Calculated properties

As measured, unstrained RbYS2 (R-3m) has a = 4.044, c = 22.827 Å (302 K, diffraction). Calculations on RbYS2 (#166) (under biaxial strain of -2% in the (11-20) plane) with GGA-PBE yield a lattice constant a of 4.031 Å, a lattice constant c of 22.57 Å, a density of 3.683 g/cm³, a mean distance to the nearest neighbour of 2.868 Å, a shortest distance from S to its first shell of neighbours of 2.739 Å and a longest distance from S to its first shell of neighbours of 2.775 Å.
Calculations on ordered Sn0.5Ge0.5Se0.25S0.5Te0.25 (#6) (Pm ordering, 22% unlike pairs) with GGA-PBEsol yield a lattice constant a of 4.489 Å, a lattice constant b of 3.954 Å, a lattice constant c of 10.84 Å, a density of 5.637 g/cm³ and a mean distance to the nearest neighbour of 2.613 Å.
When ZnSe (P63mc) is measured, a = 4, c = 6.54 Å (wurtzite, 300 K) and the density is 5.26 g/cm³ (wurtzite, 300 K). With GGA-PBE, we obtain for hexagonal ZnSe a lattice constant a of 4.050 Å, a lattice constant c of 6.652 Å, a density of 5.073 g/cm³, a mean distance to the nearest neighbour of 2.483 Å, a shortest distance from Zn to its first shell of neighbours of 2.483 Å and a longest distance from Zn to its first shell of neighbours of 2.490 Å.
With r²SCAN+D3(BJ), we obtain for SnSSe (P3m1) (P3m1 order with 40% unlike pairs) a lattice constant a of 3.743 Å, a lattice constant c of 30.42 Å, a density of 5.168 g/cm³ and a mean distance to the nearest neighbour of 2.632 Å.
Experimentally, unstrained VO2 (rutile, P42/mnm) has a = 4.54 Å (X-ray diffraction). Experimentally, unstrained VO2 (tetragonal, P42/mnm) has a density of 4.65 g/cm³ (theoretical density). With GGA-PBE, we obtain for rutile VO2 (under biaxial strain of -1.2% in the (001) plane) a lattice constant a of 4.531 Å, a lattice constant c of 2.864 Å, a density of 4.686 g/cm³, a mean distance to the nearest neighbour of 1.921 Å, a shortest distance from O to its first shell of neighbours of 1.921 Å and a longest distance from O to its first shell of neighbours of 1.922 Å.
Experimentally, YF3 (orthorhombic beta-YF3 type, Pnma) has a = 6.367, b = 6.858, c = 4.393 Å (293 K, Pnma setting, X-ray diffraction, on the paper's own axes). Experimentally, unstrained YF3 (Pnma) has a density of 5.069 g/cm³. With GGA-PBE, we obtain for YF3 (Pnma) (+1.5% biaxial strain in the (001) plane) a lattice constant a of 6.286 Å, a lattice constant b of 7.025 Å, a lattice constant c of 4.664 Å, a density of 4.705 g/cm³, a mean distance to the nearest neighbour of 2.268 Å and a shortest distance from Y to its first shell of neighbours of 2.223 Å.
With r²SCAN, we obtain for ordered Zr0.25Ti0.75Si (#6) a lattice constant a of 5.085 Å, a lattice constant b of 3.675 Å, a lattice constant c of 6.653 Å, a density of 4.637 g/cm³, a mean distance to the nearest neighbour of 2.507 Å and a β of the conventional cell of 90.64 °.
Calculations on YInN2 (P4/nmm) (+0.8% uniaxial strain along [110]) with GGA-PBE yield a lattice constant a of 3.454 Å, a lattice constant c of 9.397 Å, a density of 6.865 g/cm³, a mean distance to the nearest neighbour of 2.302 Å, a shortest distance from In to its first shell of neighbours of 2.241 Å and a longest distance from In to its first shell of neighbours of 2.454 Å.
Calculations on ordered SnS1.25Se0.25Te0.5 (#8) (under biaxial strain of +1.5% in the (010) plane) with GGA-PBEsol yield a lattice constant a of 13.43 Å, a lattice constant b of 7.276 Å, a lattice constant c of 7.936 Å, a density of 5.100 g/cm³, a mean distance to the nearest neighbour of 2.646 Å and a shortest distance from Se to its first shell of neighbours of 2.684 Å.
Experimentally, unstrained BN (wurtzite, P63mc) has a = 2.55, c = 4.213 Å and a density of 3.48 g/cm³ (300 K). With GGA-PBE, we obtain for w-BN (under biaxial strain of -0.75% in the (0001) plane) a lattice constant a of 2.535 Å, a lattice constant c of 4.228 Å, a density of 3.503 g/cm³, a mean distance to the nearest neighbour of 1.557 Å, a shortest distance from N to its first shell of neighbours of 1.557 Å and a longest distance from N to its first shell of neighbours of 1.583 Å.
With GGA-PBE, we obtain for Ba2CaTi3O9 (#123) a lattice constant a of 3.981 Å, a lattice constant c of 11.93 Å, a density of 5.287 g/cm³, a mean distance to the nearest neighbour of 2.136 Å, a shortest distance from Ba to its first shell of neighbours of 2.815 Å and a longest distance from Ba to its first shell of neighbours of 2.876 Å.
With GGA-PBE, we obtain for Cr9Ga2Bi (#47) a lattice constant a of 4.702 Å, a lattice constant b of 4.702 Å and a lattice constant c of 14.15 Å.
With PBE+D3(BJ), we obtain for ordered In0.25Ga0.75Se0.75S0.25 (#156) (under biaxial strain of -1.6% in the (0001) plane) a lattice constant a of 3.724 Å, a lattice constant c of 16.05 Å, a density of 5.109 g/cm³, a mean distance to the nearest neighbour of 2.475 Å, a shortest distance from Se to its first shell of neighbours of 2.460 Å and a longest distance from Se to its first shell of neighbours of 2.599 Å.
With GGA-PBE, we obtain for ordered Sc0.75Al0.125In0.125N (#10) a lattice constant a of 5.528 Å, a lattice constant b of 3.190 Å, a lattice constant c of 10.48 Å, a density of 4.784 g/cm³, a mean distance to the nearest neighbour of 2.215 Å and a β of the conventional cell of 100.3 °.
With GGA-PBEsol, we obtain for ordered SrHf0.5Ti0.5O3 (#123) a lattice constant a of 5.654 Å, a lattice constant c of 4.033 Å, a density of 6.410 g/cm³, a mean distance to the nearest neighbour of 2.141 Å, a shortest distance from Sr to its first shell of neighbours of 2.827 Å and a longest distance from Sr to its first shell of neighbours of 2.840 Å.
With DFT-LDA, we obtain for HfW2CrN2 (#99) a lattice constant a of 3.026 Å, a lattice constant c of 7.505 Å, a density of 15.13 g/cm³ and a mean distance to the nearest neighbour of 2.094 Å.
Calculations on TaSbO5 (#6) (under biaxial strain of -3% in the (001) plane) with GGA-PBEsol yield a lattice constant a of 3.752 Å, a lattice constant b of 3.720 Å, a lattice constant c of 6.689 Å, a density of 6.961 g/cm³, a mean distance to the nearest neighbour of 1.902 Å and a shortest distance from Ta to its first shell of neighbours of 1.887 Å.
Calculations on BaCr2Fe2O7 (#155) with PBE+U yield a lattice constant a of 5.669 Å and a lattice constant c of 25.69 Å.
With PBE+D3(BJ), we obtain for TiSnS3Te (#156) a lattice constant a of 3.606 Å, a lattice constant c of 11.96 Å, a density of 4.812 g/cm³, a mean distance to the nearest neighbour of 2.550 Å, a shortest distance from Sn to its first shell of neighbours of 2.565 Å and a longest distance from Sn to its first shell of neighbours of 2.570 Å.
Experimentally, unstrained HgS (red, P3121) has a density of 8.09 g/cm³ (298 K). With GGA-PBEsol, we obtain for HgS (P63mc) (+0.75% biaxial strain in the (0001) plane) a lattice constant a of 4.196 Å, a lattice constant c of 13.50 Å, a density of 7.504 g/cm³, a mean distance to the nearest neighbour of 2.555 Å, a shortest distance from Hg to its first shell of neighbours of 2.555 Å and a longest distance from Hg to its first shell of neighbours of 2.565 Å.
With GGA-PBE, we obtain for ordered GaP0.5As0.25Sb0.25 (#25) a lattice constant a of 4.059 Å, a lattice constant b of 8.123 Å, a lattice constant c of 5.735 Å, a density of 4.720 g/cm³, a mean distance to the nearest neighbour of 2.455 Å and a shortest distance from P to its first shell of neighbours of 2.426 Å.
With rev-vdW-DF2, we obtain for Mg2CuGeO4 (Cm) (-1.5% uniaxial strain along [001]) a lattice constant a of 4.282 Å, a lattice constant b of 4.194 Å, a lattice constant c of 9.403 Å, a density of 5.004 g/cm³, a mean distance to the nearest neighbour of 2.017 Å and a shortest distance from Mg to its first shell of neighbours of 2.006 Å.
As measured, unstrained CuZr (amorphous) has a density of 7.404 g/cm³. Calculations on CuZr (#8) (under biaxial strain of -1.5% in the (010) plane) with GGA-PBEsol yield a lattice constant a of 6.339 Å, a lattice constant b of 8.282 Å, a lattice constant c of 5.222 Å, a density of 7.739 g/cm³, a mean distance to the nearest neighbour of 2.616 Å and a shortest distance from Zr to its first shell of neighbours of 2.651 Å.
Calculations on Bi2Sb2SeTe5 (Cm) (+3% uniaxial strain along [010]) with PBE+D3(BJ) yield a lattice constant a of 19.82 Å, a lattice constant b of 4.412 Å, a lattice constant c of 7.376 Å, a density of 7.167 g/cm³, a mean distance to the nearest neighbour of 2.997 Å and a shortest distance from Te to its first shell of neighbours of 2.964 Å.
Experimentally, InGaZnO4 (amorphous) has a density of 5.9 g/cm³ (film, X-ray reflectivity). With GGA-PBEsol, we obtain for InGaZnO4 (#160) (ε_[0001] = -4.5%, uniaxial) a lattice constant a of 3.371 Å, a lattice constant c of 24.64 Å, a density of 6.447 g/cm³, a mean distance to the nearest neighbour of 1.962 Å, a shortest distance from O to its first shell of neighbours of 1.896 Å and a longest distance from O to its first shell of neighbours of 2.197 Å.
In experiments on GeTe (R3m), a = 4.173, c = 10.691 Å (300 K, diffraction) and the density is 6.18 g/cm³ (rhombohedral, 300 K). Calculations on α-GeTe (R3m) with GGA-PBEsol yield a lattice constant a of 4.162 Å, a lattice constant c of 10.46 Å, a density of 6.359 g/cm³ and a mean distance to the nearest neighbour of 2.834 Å.
Experimentally, unstrained Sr2VO4 (I4/mmm) has a = 3.827, c = 12.548 Å (powder, 20 K, high-resolution synchrotron XRD). Calculations on alpha-Sr2VO4 (#139) (under biaxial strain of +1.5% in the (110) plane) with r²SCAN yield a lattice constant a of 3.811 Å, a lattice constant c of 12.92 Å, a density of 5.136 g/cm³, a mean distance to the nearest neighbour of 2.122 Å, a shortest distance from V to its first shell of neighbours of 1.905 Å and a longest distance from V to its first shell of neighbours of 2.022 Å.
Calculations on DyCo6In6 (P6/mmm) with GGA-PBE yield a lattice constant a of 5.309 Å and a lattice constant c of 9.053 Å.
With r²SCAN, we obtain for ScAu2FeO4 (C2/m) (+1% biaxial strain in the (001) plane) a lattice constant a of 5.537 Å, a lattice constant b of 3.174 Å, a lattice constant c of 12.14 Å, a density of 8.693 g/cm³, a mean distance to the nearest neighbour of 2.054 Å and a shortest distance from Fe to its first shell of neighbours of 2.069 Å.
With PBE+U, we obtain for LaTeVO6 (#9) a lattice constant a of 5.265 Å, a lattice constant b of 9.206 Å, a lattice constant c of 10.40 Å and a β of the conventional cell of 90.40 °.
In the lab, SrGeO3 (triclinic, P-1) at ambient pressure shows a density of 4.47 g/cm³ (direct density measurement). Calculations on SrGeO3 (R32) (at 5 GPa) with GGA-PBE yield a lattice constant a of 5.693 Å, a lattice constant c of 13.55 Å, a density of 5.454 g/cm³, a mean distance to the nearest neighbour of 2.032 Å, a shortest distance from O to its first shell of neighbours of 1.944 Å and a longest distance from O to its first shell of neighbours of 2.005 Å.
With GGA-PBEsol, we obtain for Ag4FCl3 (#123) (under biaxial strain of -1% in the (110) plane) a lattice constant a of 3.805 Å, a lattice constant c of 10.33 Å, a density of 6.183 g/cm³, a mean distance to the nearest neighbour of 2.474 Å, a shortest distance from F to its first shell of neighbours of 2.358 Å and a longest distance from F to its first shell of neighbours of 2.358 Å.